Calculated properties

Hf3N4Sc2 (P-3m1, No. 164)
functional: optB88-vdW
V/N: 12.8 A^3/atom

AlZr3 (P63/mmc, No. 194)
functional: DFT (PBEsol)
V/N: 20.4 A^3/atom
measured: AlZr3 (Pm-3m): volume = 21.18 Å³/atom (diffraction)

HfMoN2Zr (R3m, No. 160)
functional: hybrid DFT (HSE06)
V/N: 12.9 A^3/atom

NiRuTiZn (Pmmm, No. 47)
functional: rSCAN
V/N: 13.0 A^3/atom

As2Ga4InN3 (R3m, No. 160)
functional: hybrid DFT (HSE06)
V/N: 16.4 A^3/atom

MgZnSi2Sb4 (I-4)
functional: PET-OMAD-S (machine-learned potential)
V/N: 28.5 A^3/atom

silver bismuth tungstate (AgBiW2O8) (I-4, No. 82)
functional: MACE-MPA-0 (machine-learned potential)
V/N: 14.1 A^3/atom

InTi7 (Fm-3m, No. 225)
functional: DFT (PBEsol)
V/N: 17.1 A^3/atom

Li2RbSb2Sc (P-3m1, No. 164)
functional: DFT (PBEsol)
V/N: 26.3 A^3/atom

AlGa5P4Sb2 (Pmm2, No. 25), +0.75% isotropic strain within the (001) plane
functional: MACE-MPA-0 (machine-learned potential)
V/N: 23.6 A^3/atom

AlPd3 (Pm-3m, No. 221)
functional: r2SCAN+D3(BJ)
V/N: 14.3 A^3/atom

CdCu2SSe3Si (Cm, No. 8), under uniaxial strain of +1.6% in the [100] direction
functional: r2SCAN+rVV10
V/N: 21.3 A^3/atom

Lu2Si2O7 (C2/m), at 12 GPa
functional: PET-OMat-S (machine-learned potential)
V/N: 11.8 A^3/atom
measured: Lu2Si2O7 (C2/m) at ambient pressure: volume = 12.51 Å³/atom (293 K, diffraction)

Ge6PbSn (R3m, No. 160)
functional: DFT (LDA)
V/N: 25.9 A^3/atom

BaMgSe3Zn (Cmcm, No. 63)
functional: DFT (PBEsol)
V/N: 24.3 A^3/atom

PdPt2 (Fmmm, No. 69)
functional: OFR2
V/N: 14.9 A^3/atom

AlGaIn2Se6 (P1, No. 1)
functional: HSEsol
V/N: 26.6 A^3/atom

Sn4S7Se (R3m), at 1.5 GPa
functional: PET-OMat-S (machine-learned potential)
V/N: 23.8 A^3/atom

ordered Mg0.25Cd0.75S (P-43m, No. 215)
functional: AM05
V/N: 24.4 A^3/atom

BaN4Sn2Sr (I-4, No. 82), under uniaxial strain of +1% in the [110] direction
functional: vdW-DF-cx
V/N: 17.8 A^3/atom

MoPtRuTi (Ama2, No. 40)
functional: DFT (PBEsol)
V/N: 14.8 A^3/atom

YHfB4 (P6/mmm), 1 + 1 superlattice
functional: DFT (r2SCAN)
V/N: 10.9 A^3/atom

SbTe5 (P2/m), +3% biaxial strain in the (001) plane
functional: hybrid DFT (HSE06)
V/N: 33.2 A^3/atom

Nb3Ta4 (P6/mmm, No. 191), -2.4% isotropic strain within the (0001) plane
functional: MACE-MPA-0 (machine-learned potential)
V/N: 18.4 A^3/atom

Bi3InS6 (R3m), +3% biaxial strain in the (0001) plane
functional: HSE06+D3(BJ)
V/N: 24.5 A^3/atom

zinc monoselenide (ZnSe) (R3m, No. 160), -1% isotropic strain within the (0001) plane
functional: DFT (r2SCAN)
V/N: 22.4 A^3/atom
measured: unstrained ZnSe (F-43m): volume = 22.55 Å³/atom (diffraction)

AuBa2Cu2 (R-3m, No. 166)
functional: PET-MAD-S 1.6 (machine-learned potential)
V/N: 33.4 A^3/atom

BTe (P-3m1, No. 164)
functional: rev-vdW-DF2
V/N: 21.0 A^3/atom

Nb5Pd (Cmmm), -1% biaxial strain in the (010) plane
functional: optPBE-vdW
V/N: 17.5 A^3/atom

Bi2Cd3In2Mg (Fmmm, No. 69)
functional: DFT (PBEsol)
V/N: 25.0 A^3/atom

AlGa2O6Sc (C2/m, No. 12)
functional: MACE-MPA-0+D3(BJ) (machine-learned potential)
V/N: 10.2 A^3/atom

Ag2In2Se3Te (C2, No. 5)
functional: SevenNet-0 (machine-learned potential)
V/N: 30.6 A^3/atom